Task: estimate the r²SCAN+rVV10 result for Ca2AuN in Cmcm.
Answer: total magnetic moment per atom 0.0 μB per atom

Task: estimate the DFT (r2SCAN) result for PbIn6Hf(BO3)8 in R-3.
Answer: cell volume per atom 11 Å3/atom

Task: estimate the r²SCAN+rVV10 result for RbK2Sc9Te12 in C2/m.
Answer: cell volume per atom 29 Å3/atom

Q: What does PBEsol ΔSCF, scaled to measurement give for NaGdI4 in P2/c?
A: The predicted lowest Ce³⁺ 4f → 5d excitation energy is 3.32 eV.

Q: What does r²SCAN+rVV10 give for LiTlBa2Mg4W2O8(PO4)4 in C2/m?
A: The formation energy per atom is -2.6 eV/atom.

Q: What does DFT (r2SCAN) give for BaFeSb2 in I4/mmm?
A: The total magnetic moment per atom is 0.0 μB per atom.

Q: What does DFT (r2SCAN) give for the (101) surface of ScAl2Ge in I4/mmm?
A: The surface energy is 1.2 J/m².

Task: estimate the DFT (r2SCAN) result for the (10-2) surface of HfTa3N6 in P21/m.
Answer: surface energy 1.5 J/m²

Q: What does r²SCAN+U give for gadolinium nickelate in Pnma?
A: The compression modulus is 184 GPa.

Task: estimate the DFT (r2SCAN) result for HfTa2B2C2 in P-6m2.
Answer: crystallographic density Dx 13.15 g/cm3, energy relative to competing phases 24 meV per atom, energy of cohesion 7.96 eV/atom and density of states at the Fermi energy 0.14 per eV per atom

Task: estimate the DFT (r2SCAN) result for LaIrIn(10-10) surface in P-62m.
Answer: molecular CH4 adsorption energy (DFT, r2SCAN) -0.16 eV

Task: estimate the DFT (r2SCAN) result for Hf3ZrO8 in I-42m.
Answer: elastic shear modulus 63 GPa and Young modulus 171 GPa

Task: estimate the DFT (r2SCAN) result for Ti3Ru6AlSi2(100) surface in Immm.
Answer: work function Φ 4.4 eV

Task: estimate the r²SCAN+rVV10 result for RbGaTe2 in C2/c.
Answer: compression modulus 22 GPa

Q: What does DFT (r2SCAN) give for zircon-type hafnium silicate?
A: The crystallographic density Dx is 6.95 g/cm3, the energy relative to competing phases is -40 meV per atom and the energy of cohesion is 7.18 eV/atom.
As measured, it has a density of 7 g/cm³ (hafnon, zircon type).

Q: What does hybrid DFT (HSE06) give for Na3Pr2YO6 in Fddd (remark: 4f levels left out)?
A: The theoretical band gap Eg is 5.2 eV.

Q: What does DFT (r2SCAN) give for Mg2HfZrN4 in R-3m?
A: The elastic shear modulus is 139 GPa and the Young modulus is 335 GPa.

Q: What does hybrid DFT (HSE06) give for Si2OTeF4 in Cmcm?
A: The theoretical band gap Eg is 4.4 eV.

Task: estimate the r²SCAN+rVV10 result for Lu2Sc2C3 in I213.
Answer: cell volume per atom 14 Å3/atom

Q: What does the study of doping limits (r²SCAN, against HSE06's band edges) give for Rb2Sn2O3 in R-3m?
A: The n-type doping limit below the CBM is -0.07 eV.

Q: What does DFT (r2SCAN) give for CrZr31O15N33 in P1 (remark: the magnetic order is undecided)?
A: The largest local moment is 0.89 Bohr magnetons, the spontaneous magnetization is 0.01 T and the energy change from FM to the most stable non-FM ordering is 0.0 meV per magnetic atom.

Task: estimate the DFT (r2SCAN) result for MgHfTaN3 in R3m.
Answer: cell volume per atom 11 Å3/atom

Q: What does hybrid DFT (HSE06) give for RaBi2Te4 in Pnma?
A: The theoretical band gap Eg is 1.3 eV.

Task: estimate the DFT (r2SCAN) result for KLiS4 in C2/c.
Answer: total magnetic moment per atom 0.0 μB per atom

Q: What does DFT (r2SCAN) give for NaGeN in P63mc?
A: The total magnetic moment per atom is 0.0 μB per atom.

Q: What does DFT (r2SCAN) give for HfTi2Nb2Sn2B8 in P-6m2?
A: The formation energy per atom is -0.8 eV/atom.

Q: What does optB86b-vdW give for Zr2TeI2 in R-3m?
A: The formation energy per atom is -0.8 eV/atom.

Q: What does r²SCAN+U give for Ni4Nb2O9 in Pbcn?
A: The total magnetic moment per atom is 0.0 μB per atom.

Q: What does r²SCAN+rVV10 give for In4GaAl3P8 in P1?
A: The formation energy per atom is -0.5 eV/atom.

Task: estimate the r²SCAN+rVV10 result for KGaSe2 in I-4m2.
Answer: formation energy per atom -1.1 eV/atom

Task: estimate the DFT (r2SCAN) result for LiLaO(O2) in P21/c.
Answer: cell volume per atom 13 Å3/atom

Q: What does r²SCAN+rVV10 give for K3Ba2La3Pt4Zn4C12 in P-3m1?
A: The total magnetic moment per atom is 0.0 μB per atom.